Experimentally, Ca2VN3 (C2/c) has a volume of 14.09 Å³/atom (293 K, diffraction). DFT (r2SCAN) gives Ca2VN3 in #64 a volume per atom of 14 Å3/atom.

r2SCAN+rVV10 predicts that Sr3Th2PuAs6 in #12 has a volume per atom of 29 Å3/atom.

DFT (r2SCAN) gives YbTcO3 in R3c a volume per atom of 12 Å3/atom.

DFT (r2SCAN) predicts that Li2YZrF8 in I-4 has a volume per atom of 12 Å3/atom.

DFT (r2SCAN) gives BaRh2GaGe in #107 a volume per atom of 21 Å3/atom.

DFT (r2SCAN) predicts that Na3LiSb2Se6 in #12 has a volume per atom of 24 Å3/atom.

DFT (r2SCAN) predicts that Ca2Ni4Ge3Si in #115 has a volume per atom of 16 Å3/atom.

DFT (r2SCAN) predicts that MnRh2Se4 in #227 has a volume per atom of 21 Å3/atom.

DFT (r2SCAN) gives Ir2HfSn in #194 a volume per atom of 18 Å3/atom.

DFT (r2SCAN) predicts that HfNiGe in #216 has a volume per atom of 16 Å3/atom.

DFT (r2SCAN) predicts that SrNiIr2Ga4 in #166 has a volume per atom of 17 Å3/atom.

DFT (r2SCAN) predicts that YAu3Zn3 in #148 has a volume per atom of 18 Å3/atom.

r2SCAN+U+rVV10 predicts that MnVCl6 in #1 has a volume per atom of 23 Å3/atom.

DFT (r2SCAN) gives Sc3Ni2RuGa3 in #189 a volume per atom of 16 Å3/atom.

r2SCAN+rVV10 predicts that Pb4Bi2Te7 in #166 has a volume per atom of 35 Å3/atom.

DFT (r2SCAN) predicts that CuAgAl in P21/m has a volume per atom of 14 Å3/atom.

DFT (r2SCAN) predicts that Y3Ni3Ge in #12 has a volume per atom of 19 Å3/atom.

Measurements on CsReBr4 (Pbca) find a volume of 34.55 Å³/atom (diffraction). r2SCAN+rVV10 gives CsReBr4 in Pbca a volume per atom of 34 Å3/atom.

DFT (r2SCAN) gives Na2Nb2(P2O7)3 in #176 a volume per atom of 15 Å3/atom.

r2SCAN+U gives K3CuNi2F9 in #12 a volume per atom of 13 Å3/atom.

DFT (r2SCAN) predicts that ZrCoZn2 in #59 has a volume per atom of 15 Å3/atom.

DFT (r2SCAN) gives Cs3K3MgF8 in #166 a volume per atom of 22 Å3/atom.

r2SCAN+U gives CaPuGe2O7 in #5 a volume per atom of 14 Å3/atom.

DFT (r2SCAN) gives LaGaC in #12 a volume per atom of 20 Å3/atom.